Simulation summary

r2SCAN meta-GGA predicts that RhNi6Ag [P4/mmm] (remark: doubtful: it includes the strain energy of another functional's geometry) has a formation enthalpy of 0.12 eV per atom.

HSE06 hybrid DFT gives IrGe [P63mc] a formation enthalpy of 0.21 eV per atom. As measured, IrGe (Pnma) has a formation enthalpy of -66.21 kJ/mol (direct synthesis calorimetry).

r2SCAN-L predicts that alpha-cristobalite GeO2 has a formation enthalpy of -1.64 eV per atom. Experiment gives GeO2 (P3121) a formation enthalpy of -550 kJ/mol, or -1.9 eV/atom (298 K, thermochemical tables).

r2SCAN meta-GGA predicts that NiW2TiSi4 [Pm] has a formation enthalpy of -0.19 eV per atom.

DFT (PBEsol) predicts that Ga4MgLa [P6/mmm] has a formation enthalpy of -0.48 eV per atom.

mBEEF predicts that Y4AgLi3Se8 [P-3m1] has a formation enthalpy of -1.72 eV per atom.

DFT-LDA gives MgCdSe2 [I-42d] a formation enthalpy of -0.89 eV per atom.

MS0 predicts that InAg2BaSe4 [I-42m] has a formation enthalpy of -0.79 eV per atom.

PET-MAD-S 1.6+D3(BJ) (machine-learned potential) gives Sc2CsRbS4 [P-6m2] a formation enthalpy of -2.10 eV per atom.

rMS-RPBEl gives Ta2CuO6 [Cmmm] (remark: doubtful: it includes the strain energy of another functional's geometry) a formation enthalpy of -2.06 eV per atom.

r2SCAN+rVV10 predicts that FeN3O3Br [P6_3mc] (remark: doubtful: it includes the strain energy of another functional's geometry) has a formation enthalpy of -0.25 eV per atom.

r2SCAN meta-GGA predicts that TiTaCu5Pt [Pmm2] has a formation enthalpy of -0.04 eV per atom.